Simulation summary

| Crystal | Space group | Theory | Volume per atom [A^3/atom] | lab value |
|---|---|---|---|---|
| K2NiF4-type Sr2MnO4 | - | r2SCAN meta-GGA | 12.8 | volume 12.80 Å³/atom (diffraction) |
| triclinic Al2Sn4O11 | #2 | r²SCAN+rVV10 | 12.4 | - |
| hexagonal Zr6AuBi2 | #189 | r2SCAN meta-GGA | 23.1 | - |
| 2H-niobium diselenide | #194 | r2SCAN meta-GGA | 23.5 | volume 21.44 Å³/atom (diffraction) |
| orthorhombic Ca2Ru2Al | #71 | r2SCAN meta-GGA | 20.9 | - |
| orthorhombic Cs2P2S6 | #71 | r²SCAN+rVV10 | 29.4 | - |
| stoiberite (Cu5V2O10) | - | r²SCAN+U | 11.7 | volume 11.50 Å³/atom (diffraction) |
| monoclinic Hf4ZrN6 | #12 | r2SCAN meta-GGA | 12.5 | - |
| orthorhombic W5Al | #65 | r2SCAN meta-GGA | 15.7 | - |
| orthorhombic germanium diselenide (GeSe2) | #43 | HSE06+D3 | 27.9 | - |
| monoclinic Pb2Ti3O8 | #12 | r2SCAN meta-GGA | 13.9 | - |
| Ba2LaPt | P4/nmm | r2SCAN meta-GGA | 46.0 | - |
| MgHfN2 | I41/amd | r2SCAN meta-GGA | 11.1 | - |
| tetragonal Mg2VO3 | #139 | r2SCAN meta-GGA | 9.5 | - |
| monoclinic Ag2HgSnTe3S | #8 | r²SCAN+rVV10 | 30.7 | - |
| orthorhombic Ti2Ni3P3 | #62 | r2SCAN meta-GGA | 12.7 | - |
| hexagonal Nd3CuGeS7 | #173 | r2SCAN meta-GGA | 21.9 | - |
| cubic CdSc2S4 | #227 | r2SCAN meta-GGA | 22.3 | - |
| orthorhombic Nd3TaO7 | #63 | HSE06 hybrid DFT | 14.3 | Nd3TaO7 (C2221): volume 14.38 Å³/atom (298 K, diffraction) |
| hexagonal K4Au6S5 | #190 | r²SCAN+rVV10 | 25.8 | volume 26.39 Å³/atom (diffraction) |
| orthorhombic chromium(II) orthosilicate (Cr2SiO4) | #70 | HSE06 hybrid DFT | 11.1 | volume 10.89 Å³/atom (diffraction) |
| orthorhombic MgZn2O3 | #44 | r2SCAN meta-GGA | 11.8 | - |
| trigonal Bi2Sn2Te5 | #164 | HSEsol | 32.6 | - |
| monoclinic RbCrV2O7 | #13 | r²SCAN+U | 12.5 | - |
| Ti4ZnGa3 | Fmmm | r2SCAN meta-GGA | 15.4 | - |
| Zr2TaC2 | C2/m | r2SCAN meta-GGA | 14.6 | - |
| cubic Sc2OsPt | #225 | r²SCAN+rVV10 | 16.7 | - |
| defect spinel Zn2Ti3O8 | - | HSE06 hybrid DFT | 11.3 | - |
| monoclinic ScS2 | #12 | r2SCAN meta-GGA | 21.3 | - |
| Li3BO3 | P21/c | r²SCAN+rVV10 | 8.5 | volume 8.74 Å³/atom (diffraction) |
| orthorhombic CaGe2O5 | - | r2SCAN meta-GGA | 10.8 | CaGe2O5 (P1): volume 11.28 Å³/atom (diffraction) |
| Ca2YSe3 | P-3m1 | DFT (PBEsol) | 24.2 | - |